Simulation summary

Formula; Space group; System; Functional; Remark; Result; lab value
monoclinic Ca2Zn2SeTe3; Cm; -; DFT-PBEsol; -; softest optical mode frequency at q = 0 (negative if unstable) 34.78 cm⁻¹; -
NiAs-type titanium monoarsenide; P6_3/mmc; under an applied pressure of 4 GPa; DFT-r2SCAN; -; "product of resistivity and electron mean free path in the ab plane 16.95 10⁻¹⁶ Ω m²; ρλ along the c-axis 9.017 10⁻¹⁶ Ω m²"; -
Cd2ZnSeTe2; Cm; -; DFT-r2SCAN; -; "lattice constant a 14.63 angstrom; b 4.426 angstrom; c 6.282 angstrom; volumetric mass density 5.627 g/cm³; mean NN distance 2.595 angstrom; conventional unit cell angle β 115.0 °"; -
LaScIn2N4; C2/m; on the lattice of YScIn2N4; DFT-PBEsol; -; theoretical band gap 1.6 eV; -
Zn3STe2; P-3m1; -; PET-OMAD-S (machine-learned potential); -; volume per atom 20 Å³/atom; -
tetragonal Zr2AgZn; P4/mmm; -; DFT-HSE06; -; softest optical mode frequency at q = 0 (negative if unstable) 99.06 cm⁻¹; -
alpha-trisilicon tetranitride; P31c; (11-20) plane strained biaxially by +4.5%, remaining dimensions unchanged; DFT-PBEsol; doubtful: the cell isn't fully relaxed; "softest optical mode frequency at q = 0 (negative if unstable) 202.4 cm⁻¹; mean clamped-ion dielectric constant 4.502; long-wavelength refractive index n_∞ averaged over polarisation directions 2.122"; "unstrained Si3N4 (amorphous): electronic permittivity 3.8; unstrained Si3N4 (α, P31c): refractive index 2.1 (single crystal)"
trigonal Ba3SrTa2O9; P-3m1; (10-10)-plane biaxial strain: +1.2%; DFT-HSE06; -; "c 7.717 angstrom; volumetric mass density 7.043 g/cm³; mean NN distance 2.168 angstrom; d_min(Sr–first shell) 2.402 angstrom; first-shell Sr bond distance (max.) 2.424 angstrom; strain perpendicular to the (10-10) plane -0.763 %"; unstrained Ba3SrTa2O9 (P-3m1): a = 5.95, c = 7.47 Å (powder)
trigonal NaLi2LaBi2; P-3m1; same cell size and shape as NaLi2LaSb2; DFT-HSE06; -; theoretical band gap 0.4 eV; -
tetragonal CsNaH2I4; I422; -; PET-MAD-S 1.6 (machine-learned potential); without LO-TO splitting; highest optical phonon frequency at Γ 834 cm⁻¹; -
rhombohedral Hf3C2; R-3m; -; DFT-PBEsol; -; "300 K lattice-scattering resistivity in the basal plane 16.37 μΩ cm; phonon-limited resistivity along the c axis at 300 K 29.50 μΩ cm; total EPC strength λ 0.210; electronic mean free path at T = 300 K 10.43 nm"; -
orthorhombic Ba3SrCo2Pd2N2; Fmmm; -; SevenNet-0 (machine-learned potential); doubtful: the cell and its end members may not have kept one structure; mixing energy relative to Sr2CoPdN and Ba2CoPdN in the P4/mmm structure 6.475 meV atom⁻¹; -
monoclinic InGaAl2N4; C2/m; under an applied pressure of 8 GPa; MACE-MPA-0 (machine-learned potential); -; volume per atom 10 Å³/atom; -
cubic KAg3ZrSe4; P-43m; -; DFT-r2SCAN; -; theoretical minimum direct band gap 2.139 eV; -
tetragonal CrMoNi8; P4/m; -; PET-OMat-S (machine-learned potential); -; softest optical mode frequency at q = 0 (negative if unstable) 160.5 cm⁻¹; -
tetragonal CdCo3Al2; P4/mmm; -; DFT (LDA); -; theoretical band gap 0.0 eV; -
rhombohedral Sn7Se4Te3; R3m; -; MACE-MPA-0 (machine-learned potential); -; softest optical mode frequency at q = 0 (negative if unstable) 13.09 cm⁻¹; -
hexagonal CsAlSi; P6_3/mmc; -; vdW-DF3-opt2; -; volume per atom 32 Å³/atom; -
monoclinic Cd4MgZnSe5Te; Cm; -; DFT (LDA); doubtful: it includes the strain energy of another functional's geometry; mixing energy relative to Cd4Zn2Se5Te and Cd4Mg2Se5Te in the Cm structure 10.05 meV atom⁻¹; -
hexagonal BaSi2 (barium silicide); P6/mmm; -; DFT-PBEsol; -; softest optical mode frequency at q = 0 (negative if unstable) -82.41 cm⁻¹; -
rutile tin(IV) oxide; -; uniaxial strain ε = -4.5% along [110]; DFT-PBEsol; -; "strain-induced change in total energy 28.30 meV atom⁻¹; uniaxial tensile stress (negative in compression) -16.55 GPa"; -
Sc2Si3; Fdd2; -; DFT-r2SCAN; -; theoretical band gap 0.0 eV; -
monoclinic Pt2ZrTiS4Se4; C2/m; -; HSE06+D3(BJ); -; "theoretical minimum direct band gap 0.843 eV; hole effective mass (harmonic mean over directions) 0.288 m0"; -
orthorhombic ZnBiI; Cmcm; -; vdW-DF3-opt2; -; softest optical mode frequency at q = 0 (negative if unstable) 12.06 cm⁻¹; -
tetragonal Zr2AgAl; P4/mmm; -; DFT-PBEsol; -; softest optical mode frequency at q = 0 (negative if unstable) 114.5 cm⁻¹; -
orthorhombic NiRh2; Immm; -; MACE-MPA-0 (machine-learned potential); -; formation energy per atom 0.0 eV atom⁻¹; -
monoclinic Mg2BN2Cl; C2/c; same cell size and shape as Mg2BN2Br; DFT-HSE06; -; theoretical band gap 4.6 eV; -
monoclinic CaSb2S3O; Cm; -; DFT-PBEsol; -; theoretical minimum direct band gap 1.517 eV; -
tetragonal IrRh3; P4/mmm; -; SCAN+rVV10; -; "electronic density of states near the Fermi level (within about 0.2 eV) 1.101 states/eV per atom; mean carrier speed at the Fermi energy 5.177 10⁵ m/s"; -
hexagonal GeSiC2; P-6m2; +1% axial strain along [11-20] at fixed cross-section; M11; -; theoretical minimum direct band gap 6.661 eV; -
trigonal SrGaAs; P3m1; -; DFT-r2SCAN; -; hole effective mass (harmonic mean over directions) 0.272 m0; -
tetragonal SrMgZn5; I-4m2; -; PET-MAD-S 1.6 (machine-learned potential); -; softest optical mode frequency at q = 0 (negative if unstable) 74.51 cm⁻¹; -